DFT results

Within PBE, Sc₂Ge₂O₇ (space group C2/c) (lattice parameters set to Ga₂Ge₂O₇ values) is found to have an electron effective mass of 0.61 electron masses. Within r2SCAN, Sc₅InN₆ (space group P2/m) (uniaxial [010] strain of +2%, laterally clamped) (remark: without LO-TO splitting) is found to have a highest zone-center phonon of 638 cm⁻¹. Within PBE, In₂CuSn (space group P4/mmm) is found to have a volume of 22 Å³ per atom. KLuAg8Sb4 (space group C2/m) (at 3 GPa) was studied in PBE, where its longest distance from K to its first shell of neighbours equals 3.873 Å and its change in volume equals -5.065 %. Zn8S5Se3 (space group P3m1) was studied in PET-OMat-S (machine-learned potential), where its formation energy equals -0.8 eV per atom. Cs₃TaO₈ (space group I-42m) was studied in HSE06@PBE, where its calculated smallest direct gap equals 5.729 eV. Within GLLB-SC, B-Ta₂O₅ (space group C2/c) (+2.4% isotropic strain within the (001) plane) is found to have a calculated smallest direct gap of 5.559 eV. In the lab, unstrained Ta2O5 (Amm2) shows a band gap of 4.0 eV (powder, diffuse reflectance). cubic GaP was studied in AM05, where its calculated band gap equals 1.5 eV. Experimentally, GaP (F-43m) has a band gap of 2.24 eV (p-type). Within LAK, Mg₄ZrSnO₈ (space group P2/m) ((001) in-plane biaxial strain of +4.5%, no out-of-plane cell relaxation) is found to have an electron effective mass of 0.40 electron masses. Within MACE-MPA-0 (machine-learned potential), Fe2CoNiB4 (space group Pm) is found to have a shear modulus (Hill average) of 126.0 GPa, a Young's modulus (Hill average) of 324.3 GPa, a Poisson's ratio (Hill average) of 0.287, a longitudinal speed of sound in a polycrystal of 7.629 km/s, a transverse speed of sound in a polycrystal of 4.173 km/s and an elastic Debye temperature of 698.1 K. SnGe2Se3 (space group P-3m1) (+1% biaxial strain in the (0001) plane) was studied in PBE, where its strain normal to the (0001) plane equals -0.847 %. Within SevenNet-l3i5 (machine-learned potential), VTaWC₃ (space group P3m1) is found to have a bulk modulus of 300 GPa. B3N2P (space group Cm) was studied in MACE-MPA-0+D3(BJ) (machine-learned potential) (remark: doubtful: it relaxed to a cell whose proportions differ from the given one's by over 8%; without LO-TO splitting), where its highest zone-center phonon equals 836 cm⁻¹. Within PW91, GeSi2O6 (space group C222) is found to have a calculated band gap of 5.0 eV. Within r2SCAN, A15 Mo₃Ga (space group Pm-3n) (uniaxially strained by +0.75% along [001]) is found to have a calculated band gap of 0.0 eV. In the lab, unstrained Mo3Ga (A15, Pm-3n) shows a band gap of 0 eV (a metal, no gap). Within PET-MAD-S 1.6 (machine-learned potential), AlGa₂P₃ (space group Imm2) (at p = 8 GPa) is found to have a volume of 19 Å³ per atom.